Calculated properties

| Crystal | Space group | Case | Theory | Remark | Result | measured |
|---|---|---|---|---|---|---|
| Al4As3Sb | Pmm2 | on the lattice of Ga4As3Sb | PBEsol | - | electron effective mass m* 0.22 m₀ | - |
| Mo4S4SeTe3 | P3m1 | +1% biaxial strain in the (0001) plane, other dimensions held | rev-vdW-DF2 | - | theoretical band gap E_g 0.00 eV | - |
| Hf1 Se3 Te1 Zr1 | - | free-standing 2D crystal, +0.5% biaxial strain in its plane | r²SCAN | - | electron affinity (EA) 4.97 eV | - |
| ZrGeO4 | P21/m | at 6 GPa | HSE06@PBE | - | theoretical E_g^dir 5.638 eV | - |
| Al4SbN3 | Cm | - | r2SCAN+D4 | - | electronic density of states near the Fermi level (within about 0.2 eV) 0.227 states/eV per atom | - |
| rhombohedral Cd4 Hg1 Te5 | R3m | - | PBEsol | - | Hill-averaged shear modulus G_H 14.44 GPa; Hill-averaged Young's modulus 38.89 GPa; single-crystal elastic constant C11 65.56 GPa; single-crystal elastic constant C12 33.06 GPa; single-crystal elastic constant C13 28.64 GPa | - |
| Bi1 Sb1 Se1 Te2 | - | free-standing 2D crystal | PBEsol | - | unit-cell parameter a 4.208 Å; mean nearest-neighbor separation 2.957 Å; thickness excluding van der Waals radii 7.293 Å | - |
| SiIn | Fm-3m | - | PW91 | - | electronic density of states near the Fermi level (within about 0.2 eV) 0.506 states/eV per atom; Fermi velocity averaged over the Fermi surface 12.02 10⁵ m/s | - |
| hexagonal Mg₂Ni | - | - | PBE | doubtful: it includes the strain energy of another functional's geometry | heat of formation -0.17 eV per atom | formation enthalpy -36.3 kJ/mol, or -0.1254 eV/atom (calorimetry) |
| tetragonal Ag1 Li1 O1 | I4/mmm | started as I4/mmm | SevenNet-0 (machine-learned potential) | - | heat of formation -1.04 eV per atom | - |
| tetragonal barium ferroniobate (Ba₂FeNbO₆) | P4/mmm | - | PET-OMat-S (machine-learned potential) | not the ground state | single-crystal elastic constant C44 93.01 GPa; ν (Hill average) 0.239; aggregate compressional wave velocity V_P 6.436 km s⁻¹; S-wave velocity of the polycrystalline material 3.767 km s⁻¹; θ_D from elastic constants 516.2 K | - |
| SiSn | C2/c | +0.5% biaxial strain in the (001) plane | MACE-MPA-0 (machine-learned potential) | without LO-TO splitting | highest-frequency Γ mode without LO–TO splitting 383 cm⁻¹ | - |
| tetragonal O4 Pb3 Zn1 | I4mm | - | PBE+D3(BJ) | - | wavenumber of the lowest-lying optical phonon at the Brillouin zone centre (negative if imaginary) 60.72 cm⁻¹ | - |
| TaMoN2 | P-3m1 | on the lattice of VMoN2 | PBEsol | - | mean nearest-neighbor separation 2.097 Å; avg. NN distance at the Ta site (6 neighbors) 2.115 Å | - |
| rhombohedral chromic fluoride (CrF₃) | R3̄c | spins alternating (0001) planes | PBEsol+U | - | largest atomic spin magnetic moment 2.848 Bohr magnetons | CrF3 (rhombohedral VF3 type, R-3c): ordered moment 3 μB (for Cr, neutron diffraction) |
| trigonal Co1 Ni1 Ru1 | P3m1 | +3% biaxial strain in the (0001) plane | rSCAN | - | magnetization M 1.10 μB per atom | - |